| crystal | symmetry | functional | remark | result | experiment |
|---|---|---|---|---|---|
| RhSbSe | P2<sub>1</sub>3, no. 198 | DFT-r2SCAN | - | calculated lowest direct bandgap 1.21 eV | - |
| SiSe<sub>2</sub> | P2<sub>1</sub>/c, no. 14 | HSE06+D3 | - | calculated lowest direct bandgap 3.18 eV; mass per unit volume 4.04 g cm⁻³; decomposition energy ΔE<sub>d</sub> (compound minus competing phases) 6 meV atom⁻¹ | SiSe2 (Ibam): density 3.65 g/cm³ |
| CaFe2O4-type BaDy<sub>2</sub>O<sub>4</sub> | - | DFT-HSE06 | 4f levels left out | calculated lowest direct bandgap 4.75 eV | - |
| DyAlCO | R-3m | DFT-HSE06 | 4f levels left out | calculated lowest direct bandgap 1.77 eV; calculated band gap with SOC 1.14 eV | - |
| Ca<sub>3</sub>MoO<sub>6</sub> | R-3, no. 148 | DFT-HSE06 | - | calculated lowest direct bandgap 4.11 eV; calculated band gap with SOC 4.10 eV; mass per unit volume 3.76 g cm⁻³; decomposition energy ΔE<sub>d</sub> (compound minus competing phases) -6 meV atom⁻¹ | - |
| Ti<sub>2</sub>Si<sub>2</sub>O<sub>7</sub> | C2/m, no. 12 | DFT-HSE06 | - | calculated lowest direct bandgap 3.22 eV | - |
| Cs<sub>3</sub>BAsP | Cc, no. 9 | DFT-HSE06 | - | calculated lowest direct bandgap 2.41 eV | - |
| Lu<sub>2</sub>WO<sub>6</sub> | P2/c, no. 13 | DFT-HSE06 | - | calculated lowest direct bandgap 4.75 eV | - |
| Bi2Fe4O9 | Pbam | DFT-HSE06 | - | calculated lowest direct bandgap 3.60 eV; calculated band gap with SOC 3.56 eV | optical gap 2.13 eV (mullite-type, powder, direct transition, calcined above 873 K, diffuse reflectance); Bi2Fe4O9 (Pbam): smallest direct gap 2.8 eV (film, optical) |
| In<sub>2</sub>HfO<sub>5</sub> | Pnma, no. 62 | DFT-HSE06 | - | calculated lowest direct bandgap 3.17 eV; calculated band gap with SOC 3.12 eV | - |
| Sc<sub>2</sub>Ti<sub>2</sub>O<sub>7</sub> | C2/m, no. 12 | PBE0 | - | calculated lowest direct bandgap 6.43 eV; mass per unit volume 3.45 g cm⁻³; decomposition energy ΔE<sub>d</sub> (compound minus competing phases) 0 meV atom⁻¹ | - |
| La<sub>4</sub>Bi<sub>2</sub>O<sub>9</sub> | P1, no. 1 | DFT-HSE06 | - | calculated lowest direct bandgap 3.86 eV; mass per unit volume 6.22 g cm⁻³; decomposition energy ΔE<sub>d</sub> (compound minus competing phases) 86 meV atom⁻¹ | - |
| alpha-Mg<sub>2</sub>C<sub>3</sub> | - | DFT-HSE06 | - | calculated lowest direct bandgap 3.54 eV; mass per unit volume 2.24 g cm⁻³; decomposition energy ΔE<sub>d</sub> (compound minus competing phases) 162 meV atom⁻¹ | density 2.204 g/cm³ (X-ray) |
| CuHg<sub>2</sub>GaS<sub>4</sub> | I-4, no. 82 | DFT-HSE06 | - | calculated lowest direct bandgap 0.98 eV | - |
| Sc(TeO<sub>3</sub>)F | Pnna, no. 52 | DFT-HSE06 | - | calculated lowest direct bandgap 4.76 eV | - |
| Sr<sub>14</sub>Nb<sub>6</sub>O<sub>29</sub> | P1, no. 1 | DFT-HSE06 | - | calculated lowest direct bandgap 4.93 eV | - |
| Y3IrO6 | R-3 | DFT-HSE06 | - | calculated lowest direct bandgap 3.92 eV; mass per unit volume 6.75 g cm⁻³; decomposition energy ΔE<sub>d</sub> (compound minus competing phases) 40 meV atom⁻¹ | - |
| delafossite LaCuO<sub>2</sub> | R-3m, no. 166 | r²SCAN+rVV10 | - | calculated lowest direct bandgap 2.69 eV | - |
| LiMnTiO<sub>4</sub> | C2/c, no. 15 | DFT-HSE06 | - | calculated lowest direct bandgap 2.82 eV | - |
| BaSiN<sub>2</sub> | Cmce, no. 64 | DFT-HSE06 | - | calculated lowest direct bandgap 4.28 eV | band gap 4.1 eV (powder, diffuse reflectance) |
| Cu<sub>2</sub>Al<sub>2</sub>TeSe<sub>3</sub> | C2, no. 5 | r²SCANh | - | calculated lowest direct bandgap 2.07 eV; calculated band gap with SOC 2.02 eV; mass per unit volume 4.93 g cm⁻³; decomposition energy ΔE<sub>d</sub> (compound minus competing phases) 16 meV atom⁻¹ | - |
| Ga<sub>2</sub>MoO<sub>6</sub> | P4<sub>2</sub>/mnm, no. 136 | DFT-HSE06 | - | calculated lowest direct bandgap 2.10 eV; mass per unit volume 5.95 g cm⁻³; decomposition energy ΔE<sub>d</sub> (compound minus competing phases) 123 meV atom⁻¹ | - |
| Hf<sub>2</sub>TiO<sub>6</sub> | Pbcn, no. 60 | DFT-HSE06 | - | calculated lowest direct bandgap 5.14 eV; calculated band gap with SOC 5.13 eV | - |
| ordered Ga<sub>0.5</sub>Al<sub>0.5</sub>N | Pmc2<sub>1</sub>, no. 26 | DFT-HSE06 | - | calculated lowest direct bandgap 4.38 eV; calculated band gap with SOC 4.37 eV | - |